DFT results

Crystal  Symmetry  System  Functional  Calculated energy gap [eV]  experiment
Sc2CrN3  I4/mmm, no. 139  on the lattice of Sc2TiN3  PBEsol  0.0  -
LaAlTa2O8  P2/m, no. 10  -  PBEsol  2.4  -
Ca2MgH6  P-3m1, no. 164  -  DSH  3.6  -
Al2Se2S  Cm, no. 8  on the lattice of Ga2Se2S  RS-DDH  3.3  -
RaAuOF  P4/nmm, no. 129  -  LDA  0.0  -
CaYNO  P4/mmm, no. 123  -  B1WC  1.7  -
CaMgSn2O6  Imm2  -  WC  1.9  -
Cu2InScO4  C2/m, no. 12  -  LDA  1.2  -
Y2ScAlN4  Pmmm, no. 47  -  DD-r2SCANH  1.5  -
GaAlB2P4  Pm  -  HSE06  1.2  -
tricalcium tungstate  C2/m, no. 12  +1.5% uniaxial strain along [100]  N12-SX  4.8  unstrained Ca3WO6 (P21/c): band gap 3.6 eV (powder, diffuse reflectance)
Sn5Si3  P-43m  -  HSE06  0.4  -
CdZn3S2Se2  Amm2, no. 38  -  GLLB-SC  2.2  -
YInGaAlN4  Pm  -  HSE06  2.3  -
Cu2SiS3  Cmc21, no. 36  +1.5% biaxial strain in the (010) plane  HSE06  2.3  unstrained Cu2SiS3 (Cc): band gap 2.56 eV (powder)
Sr3PbO4  Amm2, no. 38  +1.5% biaxial strain in the (100) plane  HSE06  2.8  -
In2Ga2AlAs5  Imm2, no. 44  on the lattice of In2Ga2AlP5  r2SCAN  1.2  -
TiZr2Mo  Fm-3m, no. 225  -  PBEsol  0.0  -
Hf4TaW3Si4  I-42m, no. 121  -  HSE06  0.0  -
delafossite silver aluminium oxide  R-3m, no. 166  +1.6% biaxial strain in the (10-10) plane  r2SCAN  1.7  unstrained AgAlO2 (3-layer polytype, R-3m): band gap 3.2 eV (powder, diffuse reflectance)
NbPd  P4/nmm  -  LDA  0.0  -
Al2PSb  R3m  at 1 GPa  HSE06  0.9  -
Al2AsSb  I-42d  -  DD-r2SCANH  1.9  -
chalcopyrite copper thiogallate  -  -  optB88-vdW  0.4  band gap 2.5 eV (10 K, free-exciton photoluminescence)